Calculated properties

crystal	symmetry	system	functional	remark	result	lab value
MAX-phase Ti₂AlN	-	uniaxial strain ∥ [0001]: +1.6%, transverse dimensions constant	BEEF-vdW	-	density of states within about 0.2 eV of the Fermi level 0.488 states/eV per atom	-
TaNbMo8	P4/m	+0.5% biaxial strain in the (100) plane	PBEsol	-	density of states within about 0.2 eV of the Fermi level 0.508 states/eV per atom; energy relative to the unstrained cell 0.925 meV/atom; mean in-plane stress, positive in tension 2.105 GPa	-
tetragonal Ca₂MgAg₄Cd₃	P-4m2	-	PBEsol+D3(BJ)	-	density of states within about 0.2 eV of the Fermi level 0.432 states/eV per atom	-
UCu2Si2	P4/nmm	-	HSE06	-	density of states within about 0.2 eV of the Fermi level 0.242 states/eV per atom; spin polarisation near the Fermi level 35.65 %; largest spin moment on one atom 2.011 μB	UCu2Si2 (I4/mmm): ordered moment 2 μB (for U, neutron powder diffraction)
mitrofanovite Pt₃Te₄	-	-	vdW-DF-cx	-	density of states within about 0.2 eV of the Fermi level 0.382 states/eV per atom	-
hexagonal NiGaO₃	P6₃/mmc	at the lattice parameters of MnGaO₃	r2SCAN	-	density of states within about 0.2 eV of the Fermi level 0.264 states/eV per atom; spin polarisation near the Fermi level 100 %; largest spin moment on one atom 1.073 μB	-
hexagonal Co₆BSiGe	P-6	nonmagnetic calculation	r2SCAN	-	density of states within about 0.2 eV of the Fermi level 1.529 states/eV per atom; energy relative to the ferromagnetic start 190.2 meV per Co atom	-
tetragonal CaMnAsH	P4/nmm	under 15 GPa	v2-sregTM	-	density of states within about 0.2 eV of the Fermi level 0.305 states/eV per atom; spin polarisation near the Fermi level -20.09 %; largest spin moment on one atom 1.812 μB	-
trigonal SrMgAg₂In₂	P-3m1	-	HSE06	-	density of states within about 0.2 eV of the Fermi level 0.371 states/eV per atom	-
Zr5S4	I4/m	at 20 GPa	PBEsol	-	density of states within about 0.2 eV of the Fermi level 0.412 states/eV per atom	-
Hf3S2Te4	P3m1	-	vdW-DF-cx	-	density of states within about 0.2 eV of the Fermi level 0.192 states/eV per atom	-
TaNb3AsP3	Cm	at 20 GPa	LDA	-	density of states within about 0.2 eV of the Fermi level 0.129 states/eV per atom	-
tetragonal Cs₂TaBr₄I₂	I4/mmm	-	vdW-DF-C09	doubtful: a missing or small moment may come from starting with too little spin, or none	density of states within about 0.2 eV of the Fermi level 1.087 states/eV per atom	-
TaVMn	Imma	-	r2SCAN	-	density of states within about 0.2 eV of the Fermi level 0.875 states/eV per atom	-
orthorhombic VPdAu	Pmmm	-1% [001] uniaxial strain	OFR2	-	density of states within about 0.2 eV of the Fermi level 0.735 states/eV per atom	-
Sr2FeZnO6	Fm-3m	at 3 GPa	WC	-	density of states within about 0.2 eV of the Fermi level 0.420 states/eV per atom; spin polarisation near the Fermi level -84.31 %; largest spin moment on one atom 2.334 μB	-